DFT (r2SCAN) run on MgAl2S4 [R-3m, no. 166] finished: average volume per atom = 21.1 A^3/atom [experiment: MgAl2S4 (Pnma): volume = 19.10 Å³/atom (diffraction)]
VASP (PBE) with frozen cores run on unstrained W–4Os finished: shear modulus = 156 GPa, shear modulus ½(C_11 − C_12) = 163 GPa, Peierls-Nabarro (P-N) stress τPN = 1.00 GPa
DFT (r2SCAN) run on RhO2 [P42/mnm, no. 136] finished: max. atomic moment = 0.32 μB, volume magnetization μ0M = 0.26 T, abs((N_↑ − N_↓)/(N_↑ + N_↓)) at EF = 20 %, magnetic energy difference ΔE = E_other − EFM (lowest-energy other order) = 5.7 meV per magnetic atom
DFT (r2SCAN) run on Hf2Pb2S [P-3m1, no. 164] finished: E_form = -0.56 eV atom⁻¹
DFT (r2SCAN) run on ZrNi4P2 [P42/mnm, no. 136] finished: magnetic moment = 0.00 Bohr magnetons per atom
r2SCAN+rVV10 run on KZn3AlS5 [Pmn21, no. 31], no spin finished: E_form = -1.13 eV atom⁻¹
DFT (r2SCAN) run on ThCr2Si2-type BaPd2As2 [I4/mmm], (101) surface finished: WF = 4.41 eV
DFT (r2SCAN) run on CaMg2Al20 [Cmcm, no. 63], H interstitial defect (H_i) finished: binding energy for single-H insertion = 0.80 eV, relaxation volume of one H interstitial = -7.3 Å^3, change in total magnetic moment of the cell on adding one H atom = 0.00 μB